Q: What does r2SCAN meta-GGA give for neutral nitrogen in an interstitial position in WRu3Si2 (space group P4/mmm, tetragonal) (supercell size: 24 atoms) (remark: doubtful)?
A: The density of electronic states g(E) within roughly 0.4 eV on either side of the Fermi level is 0.366 states/eV per atom.

Task: estimate the HSE06 hybrid DFT result for a (11-20) surface slab of LiCeCu2P2 (~8 Å thick, outermost Ce replaced by Y) (remark: doubtful).
Answer: calculated energy gap 0.46 eV

Task: estimate the r2SCAN meta-GGA result for cadmium replacing copper (site 2 of 3) in ScCu2InO4 (space group C2/m, monoclinic) (1-in-8 replacement).
Answer: unit-cell parameter a 11.73 Å, b 3.265 Å, lattice constant c 11.37 Å, mean distance between the dopant and its 2 nearest neighbours 2.137 Å and per-atom volume change ΔV/V_0 1.659 %

Q: What does CAM-B3LYP give for Ba4NiSbO8 (space group P2/m, monoclinic)?
A: The calculated ε(lowest unoccupied) − ε(highest occupied) is 4.497 eV and the max. atomic spin moment m_s is 1.061 μB.

Q: What does r2SCAN+D3(BJ) give for cadmium replacing copper in CuHgF5 (space group C2/m, monoclinic) (1-in-4 replacement)?
A: The ΔE_sub is -0.58 eV.

Q: What does r2SCAN meta-GGA give for neutral interstitial tin in Nb4B2SnP (space group P-6m2, hexagonal) (supercell size: 32 atoms)?
A: The maximum host-atom displacement is 0.948 Å.

Task: estimate the PET-MAD-S 1.6 (machine-learned potential) result for wurtzite SiGe (space group P63mc, hexagonal).
Answer: Voigt–Reuss–Hill shear modulus 48.92 GPa, Young's modulus E in the Hill approximation 122.0 GPa, elastic stiffness coefficient c11 151.3 GPa, elastic stiffness coefficient c12 53.02 GPa, elastic stiffness coefficient c13 33.35 GPa and elastic stiffness coefficient c33 180.1 GPa

Q: What does PBEsol+DMFT give for Fe3NiSi4 (space group R3, rhombohedral)?
A: The maximum long-time d-shell magnetic moment in the paramagnetic phase is 0.406 μB and the maximum short-time (τ = 0) d-shell moment is 1.644 μB.

Task: estimate the r2SCAN meta-GGA result for the (010) surface of Fe2Pt3Al (space group Cmmm) (5.8 Å film).
Answer: work function φ 4.91 eV

Q: What does HISS give for Pt substituting for Ni (next to 3 Ge) in La2Ni2GeSi (space group P-6m2) (1 in 8)?
A: The density of electronic states g(E) within roughly 0.4 eV on either side of the Fermi level is 0.550 states/eV per atom.

Task: estimate the r2SCAN+rVV10 result for Si substituting for N in Li7AuN2 (space group Cmmm) (1 in 12).
Answer: ΔE_sub 2.23 eV

Q: What does DFT (PBEsol) give for neutral antisite aluminum on the arsenic sublattice (next to 1 Al and 3 Ga) in Ga2Al2N3As (space group P1, triclinic) (supercell size: 32 atoms)?
A: The density of electronic states g(E) within roughly 0.4 eV on either side of the Fermi level is 0.111 states/eV per atom.

Q: What does DFT (PBEsol) give for Ta5MoN6 (space group P31m, trigonal)?
A: The density of electronic states g(E) within roughly 0.4 eV on either side of the Fermi level is 0.321 states/eV per atom.

Task: estimate the HSE06 hybrid DFT result for neutral interstitial oxygen in NaO2Br (space group P21/c, monoclinic) (relative to the pure elements, supercell of 32 atoms) (remark: doubtful: it includes the strain energy of another functional's geometry).
Answer: E_form -0.11 eV

Task: estimate the PET-OMat-S (machine-learned potential) result for CaAg4Zn2 (space group I4/mmm, tetragonal).
Answer: elastic stiffness coefficient c44 9.83 GPa and Poisson's ratio from the Hill-averaged bulk and shear moduli 0.425

Task: estimate the DFT-LDA result for orthorhombic lanthanum scandate.
Answer: calculated largest spacing between adjacent energy levels near the Fermi level 4.058 eV and calculated ε(lowest unoccupied) − ε(highest occupied) 4.058 eV
As measured, LaScO3 (Pnma) has a band gap of 6.0 eV (onset of optical conductivity).